Q: What does PBEsol give for the neutral O vacancy in spinel zinc chromite (supercell size: 28 atoms, reference: pure elements) (remark: not the ground state)?
A: The E_f is 4.85 eV.

Q: What does revPBE give for intermetallic NiCuAl₂ (110) in P4/mmm (10.4 Å thick film) (remark: doubtful: it includes the strain energy of another functional's geometry)?
A: The surface energy is 1.14 J/m^2.

Task: estimate the RPBE result for Si3Ge2Sn in P3m1 (remark: doubtful).
Answer: D(E) averaged from about 0.2 eV below to about 0.2 eV above E_F 0.048 states/eV per atom

Task: estimate the LDA result for the neutral As vacancy (next to 1 Ga and 3 In) in InGaAs₂ (indium gallium arsenide) in P3m1 (supercell size: 36 atoms, reference: pure elements) (remark: doubtful: it includes the strain energy of another functional's geometry).
Answer: E_f 1.94 eV

Q: What does SevenNet-l3i5 (machine-learned potential) give for intermetallic TaMo₄ (010) in Fmmm (4.5 Å thick film)?
A: The surface energy is 2.05 J/m^2.

Task: estimate the SevenNet-0 (machine-learned potential) result for tin dioxide in P3₂21.
Answer: volume per atom 17.7 A^3/atom
In the lab, SnO2 (P42/mnm) shows a volume of 11.91 Å³/atom (diffraction).

Task: estimate the PET-OMAD-S (machine-learned potential) result for Li₃Cl₂I (110) in I4/mmm (11.0 Å thick film).
Answer: surface energy 0.03 J/m^2

Task: estimate the rev-vdW-DF2 result for a neutral Mo-on-S antisite (next to 3 Mo) in MoWS₄ (molybdenum tungsten sulfide) in P6̄m2 (-1% biaxial strain in the (0001) plane, 24-atom supercell).
Answer: average outward displacement of the defect's nearest neighbors -0.035 Å and largest host-atom relaxation distance 0.061 Å

Task: estimate the WC result for the neutral Si vacancy in zirconium silicate in F4̄3m (24 atoms/cell).
Answer: calculated widest DOS gap near the Fermi level E_F 2.908 eV and calculated highest occupied to lowest unoccupied eigenvalue gap 0.000 eV
In the lab, undoped ZrSiO4 (amorphous) shows a band gap of 6.0 eV.

Q: What does PBE give for a neutral O vacancy (site 2 of 4) in Ba2LaCu3O7 in Pmmm (26-atom cell)?
A: The average outward displacement of the defect's nearest neighbors is 0.087 Å and the largest host-atom relaxation distance is 0.192 Å.

Q: What does PBEsol give for Li4AsP3Se8 in Cm?
A: The average bond length from As to its 3 closest atoms is 2.490 Å and the average bond length from P to its 3 closest atoms is 2.355 Å.

Q: What does PW91 give for pyrochlore yttrium zirconate?
A: The m_e* is 0.73 m_0.

Task: estimate the PBE result for delta′-dititanium nitride (001) (6.6 Å thick film).
Answer: D(E) averaged from about 0.2 eV below to about 0.2 eV above E_F 0.693 states/eV per atom

Task: estimate the PBEsol result for potassium tetrafluoroaluminate (100) in I4̄m2 (18.3 Å thick film).
Answer: ionization potential 8.85 eV

Task: estimate the r2SCAN result for the (001) facet of Ta₂NbC₃ (tantalum niobium carbide) in Immm (4.7 Å thick film).
Answer: D(E) averaged from about 0.2 eV below to about 0.2 eV above E_F 0.577 states/eV per atom

Task: estimate the PBEsol result for HfZr₃Si₂N₈ in Pm (remark: doubtful: it includes the strain energy of another functional's geometry).
Answer: formation energy from the elements -1.48 eV per atom

Task: estimate the r2SCAN result for the neutral W vacancy (site 3 of 6) in W₆MoN₇ (tungsten molybdenum nitride) in Cm (42 atoms/cell).
Answer: D(E) averaged from about 0.4 eV below to about 0.4 eV above E_F 0.424 states/eV per atom

Task: estimate the HSE06@PBE result for BaCdSbF (100) in P4/nmm (4.6 Å thick film).
Answer: EA 2.81 eV

Task: estimate the PBEsol result for the (001) surface of rock-salt ScSb in Fm-3m (8.8 Å film) (remark: doubtful: it includes the strain energy of another functional's geometry).
Answer: surface energy 0.68 J/m^2

Task: estimate the PBE+D3(BJ) result for a Sb substitutional on W in WMoS₂Se₂ in P6̄m2 (25% Sb doping).
Answer: calculated widest DOS gap near the Fermi level E_F 0.226 eV and calculated highest occupied to lowest unoccupied eigenvalue gap 0.000 eV
Experiment gives WMoS2Se2 (alloy, P63/mmc) an optical gap of 1.74 eV (nanostructure, UV-Vis absorbance).

Q: What does PBEsol give for the (112̄0) facet of InGaN₂ (indium gallium nitride) in P3m1 (10.1 Å thick film)?
A: The average nearest-neighbor distance is 1.959 Å, the height difference between the highest and lowest nuclei in the film is 8.755 Å and the minimum interatomic distance is 1.850 Å.

Task: estimate the PBEsol+D3(BJ) result for fluorite cadmium fluoride (111) (19.0 Å thick film) (remark: doubtful: it includes the strain energy of another functional's geometry).
Answer: surface energy 0.65 J/m^2

Task: estimate the PBEsol result for Ti₃CN₂ (001) in Immm (18.0 Å thick film).
Answer: work function Φ 3.00 eV

Task: estimate the r2SCAN result for Si₅GeN₈ in Pm.
Answer: lattice parameter a 7.660 Å, length of lattice vector b 2.933 Å and unit-cell parameter c 7.685 Å

Q: What does HSEsol give for HfSnS4 in P3m1?
A: The calculated widest DOS gap near the Fermi level E_F is 1.772 eV and the calculated highest occupied to lowest unoccupied eigenvalue gap is 1.772 eV.

Q: What does PBEsol+D3(BJ) give for InAl₂NP₂ (112̄0) in P3m1 (5.6 Å thick film)?
A: The calculated E_g is 0.62 eV.

Task: estimate the LDA result for antifluorite diiridium phosphide (111) (19.4 Å thick film) (remark: doubtful: it includes the strain energy of another functional's geometry).
Answer: surface energy 2.34 J/m^2

Q: What does r2SCAN give for the neutral Al vacancy in intermetallic CoCuAl₂ in P4/mmm (supercell size: 32 atoms, reference: pure elements) (remark: doubtful: it includes the strain energy of another functional's geometry)?
A: The E_f is 2.97 eV.

Q: What does LDA give for the neutral O vacancy (site 7 of 8) in Mg₂GaAl₃O₈ (magnesium gallium aluminum oxide) in P1 (supercell size: 28 atoms, reference: pure elements) (remark: doubtful: it includes the strain energy of another functional's geometry)?
A: The E_f is 4.55 eV.

Task: estimate the LDA result for a neutral O vacancy in Ag5Pb2O6 in P-31m (26-atom cell, from the pure elements) (remark: doubtful: it includes the strain energy of another functional's geometry).
Answer: E_f 2.65 eV

Q: What does PBEsol give for cesium fluorosilicate (110) in Fm3̄m (6.3 Å thick film)?
A: The ionization potential is 7.73 eV.

Q: What does PBEsol give for LiBeIrCu in F-43m?
A: The frequency of the lowest Γ-point optical mode (negative values denote imaginary frequencies) is 180.1 1/cm.